When Mo3Cr3Ga2 [Pmm2] is calculated with DFT (r2SCAN), the DOS at EF is 0.47 per eV per atom. We ran DFT (r2SCAN) on Mn2Co4GaAl [P4/mmm] and found that its log-log slope of magnetic moment versus volume is 0.89 and its bulk modulus B is 191 GPa. We ran DFT (r2SCAN) on Ca6Mg5Al [Immm] and found that its shortest Ca–Al distance is 3.30 Å and its shortest Ca–Mg distance is 3.36 Å. When Nd2MgIrO6 [P21/c] is calculated with hybrid DFT (HSE06) (remark: 4f levels left out), the calculated Eg (direct) is 1.53 eV. We ran r2SCAN+rVV10 on GaAlF4 [C2/m] and found that its me* along b is 0.35 mₑ, its electron effective mass me* at 9° from a is 1.1 mₑ and its electron effective mass along a direction 9° from the reciprocal axis c* is 3.8 mₑ. When ordered ZrPtSn0.5Ge0.5 [Pm] is calculated with DFT (r2SCAN), the average Bader charge of Zr is 1.78 e, the average Bader charge of Pt is -1.78 e, the average Bader charge of Sn is 0.14 e and the average Bader charge of Ge is -0.14 e. When AgNi3O2F6 [P-3m1] is calculated with r2SCAN+U, the R at λ = 450 nm is 10 %, the R at λ = 550 nm is 27 %, the R at λ = 633 nm is 30 % and the R at λ = 650 nm is 31 %. We ran DFT (r2SCAN) on Ba3Zn8Al3 [Immm] and found that its average atomic basin volume of barium from Bader analysis is 28.1 Å^3, its average atomic basin volume of zinc from Bader analysis is 22.2 Å^3 and its average atomic basin volume of aluminum from Bader analysis is 17.8 Å^3. We ran r2SCAN+rVV10 on C6H12Cl2CuN4O4 [P21/c] and found that its energy above the convex hull is 103 meV/atom, its cohesive energy (E_coh) is 4.42 eV per atom and its ρ is 1.99 g/cm³. We ran DFT (r2SCAN) on Ti8InBi2 [C2/m] and found that its log-log slope of magnetic moment versus volume is 1.64 and its bulk modulus B is 97.7 GPa. When Tm2CdS4 thiospinel is calculated with DFT (r2SCAN), the average atomic basin volume of thulium from Bader analysis is 14.3 Å^3, the average atomic basin volume of cadmium from Bader analysis is 21.1 Å^3 and the average atomic basin volume of sulfur from Bader analysis is 30.5 Å^3. We ran DFT (r2SCAN) on Mg3Pd [Pnma] and found that its volume per atom is 19.9 Å3/atom. As measured, Mg3Pd (P63cm) has a volume of 19.39 Å³/atom (293 K, diffraction).